Simulation summary

Nb$_{3}$TaTiMo$_{2}$ [R$\bar{3}$m, No. 166] (2 + 2 superlattice) was studied in HISS, where its volume equals 17 Å³ per atom.
Zn$_{2}$HfSnO$_{6}$ [R3, No. 146] (2 + 2 superlattice) was studied in DFT-HSE06, where its volume equals 11 Å³ per atom.
Ni$_{2}$TeSe$_{3}$S$_{3}$ [P31m, No. 157] (1 + 1 superlattice) was studied in DFT-PBEsol, where its volume equals 18 Å³ per atom.
Within DFT (LDA), HfVNi$_{2}$Ge$_{2}$ [Pmm2, No. 25] (1 + 1 superlattice) is found to have a volume of 13 Å³ per atom.
BaSr$_{3}$In$_{4}$As$_{2}$P$_{2}$ [Cm, No. 8] (2 + 2 superlattice) was studied in HISS, where its volume equals 31 Å³ per atom.
Within DFT-HSE06, Ba2SrMgS4 [P2/m] is found to have a volume of 27 Å³ per atom.
K2BrCl [P4/mmm] (3 + 3 superlattice) was studied in SCAN+rVV10, where its volume equals 33 Å³ per atom.
Within DFT-PBEsol, Hf$_{2}$Fe$_{2}$Ir$_{2}$AlGa [P$\bar{4}$m2, No. 115] (2 + 2 superlattice) is found to have a volume of 14 Å³ per atom.
Zr$_{2}$Co$_{2}$Pd [Immm, No. 71] was studied in EAM (force field), where its volume equals 17 Å³ per atom.
Within HISS, ordered Hf$_{0.5}$Ti$_{0.5}$Nb$_{2}$ [C2/m, No. 12] (2 + 2 superlattice) (remark: doubtful: this method may have relaxed the cell to another structure than the given one) is found to have a volume of 19 Å³ per atom.
Within DFT-PBEsol, alpha-ThSi2-type calcium disilicide is found to have a volume of 20 Å³ per atom. As measured, CaSi2 (P-3m1) has a volume of 22.25 Å³/atom (diffraction).
ordered Ta$_{2.5}$Nb$_{2.5}$Mn [Pmma, No. 51] (2 + 2 superlattice) was studied in DFT-PBEsol, where its volume equals 16 Å³ per atom.